When B2 ruthenium aluminide (P = 10 GPa) is calculated with DFT (PBEsol), the a-axis lattice constant is 2.935 Å, the crystallographic density Dx is 8.412 g/cm^3, the average nearest-neighbor distance ⟨dNN⟩ is 2.542 Å, the min. Al–1NN distance is 2.542 Å, the longest Al–neighbour distance in the first coordination sphere is 2.542 Å and the ΔV/V is -4.066 %. In experiments on RuAl (Pm-3m) at ambient pressure, a = 2.992 Å (quoted from Fleischer et al.). In experiments on RuAl (CsCl type (B2), Pm-3m) at ambient pressure, the density is 7.87 g/cm³ (theoretical density).